GaAlIn2S6 (R3, #146) was studied in GGA-PBE, where its unit cell dimension a equals 6.408 Å and its length of lattice vector c equals 17.18 Å. Within HSE06@PBE, the (0001) surface of α-Al2O3 (R-3c) (8.7 Å film) is found to have a calculated direct band gap of 6.576 eV. Experiment gives bulk Al2O3 (sapphire, R-3c) a band gap of 9.0 eV (300 K). A sheet of GaAl3Te2Se2 was studied in PBE0@PBE, where its calculated bandgap equals 2.91 eV. Within PBE+D3(BJ), As_S (site 1 of 5) in Sn2Hf2Se3S5 (P1, #1) (1 in 10) is found to have a unit cell dimension a of 3.699 Å, a b of 6.400 Å, a length of lattice vector c of 12.27 Å, an average nearest-neighbor distance at the 3-coordinate dopant site of 2.669 Å and a change in cell volume per atom of -1.563 %. Within LDA (VWN), a (111) film of Ta (about 10 Å thick, with Nb for the outermost Ta) is found to have a density of states within about 0.2 eV of the Fermi energy of 1.235 states/eV per atom. Within LDA, MoPI (P63mc, #186) (remark: doubtful: it includes the strain energy of another functional's geometry) is found to have a ΔHf of -0.22 eV per atom. Within r2SCAN+rVV10, Fe_Os in Cr3Si-type OsMo3 (1 in 8) (remark: doubtful: it includes the strain energy of another functional's geometry) is found to have a substitution energy of 0.42 eV. O_N (site 2 of 4) in α-trisilicon tetranitride (1 in 16) was studied in GGA-PBE, where its calculated maximum bandgap in the neighbourhood of the Fermi energy equals 4.265 eV and its calculated occupied-unoccupied gap equals 0.000 eV. In experiments on undoped Si3N4 (P31c), the optical gap is 5.6 eV (powder, diffuse reflectance edge). Ru_Co in CoAl (cobalt monoaluminide) (R-3m, #166) (1 in 16) was studied in GGA-PBEsol, where its density of states within about 0.4 eV of the Fermi energy equals 0.933 states/eV per atom, its spin polarisation of the electronic states near the Fermi level equals -21.84 % and its maximum site-projected spin moment equals 0.637 μB. Within GGA-PBEsol, the HgZnSSe(11-20) surface (R3m, #160) (8.1 Å film) is found to have a surface energy of 0.29 J m-2. MgZnO2 (P4/mmm) was studied in GGA-PBEsol, where its calculated bandgap equals 1.56 eV. Experimentally, Mg0.5Zn0.5O (alloy) has a band gap of 4.5 eV (film, metastable solid solution). Zr2Si (dizirconium silicide) (I4/mcm, #140) was studied in GGA-PBEsol, where its density of states within about 0.2 eV of the Fermi energy equals 0.504 states/eV per atom. β-Ga2O3 (C2/m) was studied in PBE0@PBE, where its calculated maximum bandgap in the neighbourhood of the Fermi energy equals 4.845 eV and its calculated occupied-unoccupied gap equals 4.845 eV. Experimentally, Ga2O3 (C2/m) has a band gap of 4.8 eV (β, 298 K). KNaNb2O6 (sodium potassium niobate) (R3, #146) was studied in GGA-PBEsol (remark: doubtful: it includes the strain energy of another functional's geometry), where its ΔHf equals -2.55 eV per atom. Within GGA-PBEsol, a (100) film of BaSi (about 7 Å thick, with La for the outermost Ba) is found to have an E_vac − EF of 3.49 eV. Within PBE+D3, a sheet of ordered InTe0.5Se0.5 (R3m, #160) (2 layers) (remark: doubtful) is found to have an electron affinity of 4.39 eV. Within SevenNet-l3i5 (machine-learned potential), the SnFeRu2(110) surface (Fm-3m, #225) (4.3 Å film) is found to have a surface energy of 1.32 J m-2. KLaTiO4 (P4/nmm) was studied in r²SCAN, where its ΔHf equals -3.27 eV per atom. O_i× in wurtzite tin monocarbide (36-atom cell, Sn-rich) was studied in PBE+D3(BJ) (remark: doubtful: it includes the strain energy of another functional's geometry), where its formation enthalpy equals 0.18 eV. Within GGA-PBEsol, the 2H-carborundum(10-10) surface (P63mc, #186) (10.7 Å film, hydrogen-capped) is found to have an E_vac − E_VBM of 4.93 eV. Within GGA-PBEsol, a sheet of WTi3Te6S2 (remark: doubtful) is found to have an E_vac − EF of 5.00 eV. Within LDA, the (10-10) surface of Al5InSb6 (P31m) (19.6 Å film) is found to have an average distance from each atom to its closest neighbor of 2.652 Å, a film thickness t from the outermost nuclear positions of 18.21 Å and a minimum interatomic distance of 2.605 Å. Within LDA, In_Pb in galena (lead sulphide) (6.25% In) (remark: doubtful) is found to have a M_tot per cell of 0.000 μB and a maximum site-projected spin moment of 0.000 μB. A neutral C vacancy in TaMoC2 (P-6m2) (36-atom cell) was studied in GGA-PBEsol, where its density of states within about 0.4 eV of the Fermi energy equals 0.451 states/eV per atom.